Computed values

According to r2SCAN meta-GGA, tetragonal ScZrPS (P4/mmm) has an atomic volume of 18.2 Å^3/atom.
At the r2SCAN meta-GGA level, LaInMo2O8 (P4/nnc) shows an atomic volume of 16.1 Å^3/atom.
According to r2SCAN meta-GGA, ScRuSb (Pnma) has an atomic volume of 19.1 Å^3/atom.
At the r2SCAN meta-GGA level, orthorhombic K<sub>2</sub>PdSe<sub>2</sub> (Immm) shows an atomic volume of 27.1 Å^3/atom.
At the r2SCAN meta-GGA level, monoclinic CsTlTi<sub>2</sub>O<sub>5</sub> (Cm) shows an atomic volume of 17.4 Å^3/atom.
At the r2SCAN meta-GGA level, Cu2InGaO4 (R-3m) shows an atomic volume of 12.3 Å^3/atom.
At the r2SCAN meta-GGA level, tetragonal Nb<sub>3</sub>Bi<sub>2</sub> (I4/mmm) shows an atomic volume of 24.1 Å^3/atom.
At the HSE06+D3 level, trigonal Li<sub>2</sub>ZrP<sub>2</sub> (P-3m1) shows an atomic volume of 15.8 Å^3/atom.
According to DFT (PBE), tetragonal Ca<sub>2</sub>AuIn (P4/mmm) has an atomic volume of 26.5 Å^3/atom.
At the r2SCAN meta-GGA level, orthorhombic MoAlSi (Fdd2) shows an atomic volume of 14.2 Å^3/atom.
According to r2SCAN meta-GGA, monoclinic CaMgBeN<sub>2</sub> (C2/m) has an atomic volume of 12.5 Å^3/atom.
According to r2SCAN meta-GGA, monoclinic RbSbF<sub>4</sub> (P2<sub>1</sub>/m) has an atomic volume of 18.0 Å^3/atom.
According to r2SCAN meta-GGA, orthorhombic CsPbSF (Pmn2<sub>1</sub>) has an atomic volume of 27.6 Å^3/atom.
According to vdW-DF-cx, rhombohedral InNbO<sub>3</sub> (R-3) has an atomic volume of 16.9 Å^3/atom.
At the r²SCAN+rVV10 level, tetragonal lanthanum copper oxysulfide (P4/nmm) shows an atomic volume of 16.6 Å^3/atom. Experiment gives it a volume of 17.00 Å³/atom (diffraction).
According to r²SCAN+rVV10, trigonal Bi<sub>2</sub>MgI<sub>2</sub> (P-3m1) has an atomic volume of 36.4 Å^3/atom.
According to r2SCAN meta-GGA, orthorhombic K<sub>4</sub>CuO<sub>2</sub>I (Ama2) has an atomic volume of 27.9 Å^3/atom.
According to r²SCAN+rVV10, trigonal Ca<sub>2</sub>Tl<sub>5</sub>N (P-3m1) has an atomic volume of 25.4 Å^3/atom.
At the r2SCAN meta-GGA level, SrPtN (I4/mmm) shows an atomic volume of 19.2 Å^3/atom.
According to r2SCAN meta-GGA, monoclinic W<sub>7</sub>ReAlSi<sub>3</sub> (C2) has an atomic volume of 14.5 Å^3/atom.
At the r2SCAN meta-GGA level, tetragonal Na<sub>4</sub>Cu<sub>2</sub>OTe<sub>2</sub> (I4/mmm) shows an atomic volume of 34.4 Å^3/atom.
According to HSE06 hybrid DFT, SrCuBi (P63/mmc) has an atomic volume of 27.9 Å^3/atom.
At the r²SCAN+rVV10 level, BaAuH (P4/nmm) shows an atomic volume of 23.6 Å^3/atom.
At the r2SCAN meta-GGA level, triclinic Lu<sub>3</sub>Ge<sub>2</sub>F<sub>17</sub> (P-1) shows an atomic volume of 13.7 Å^3/atom.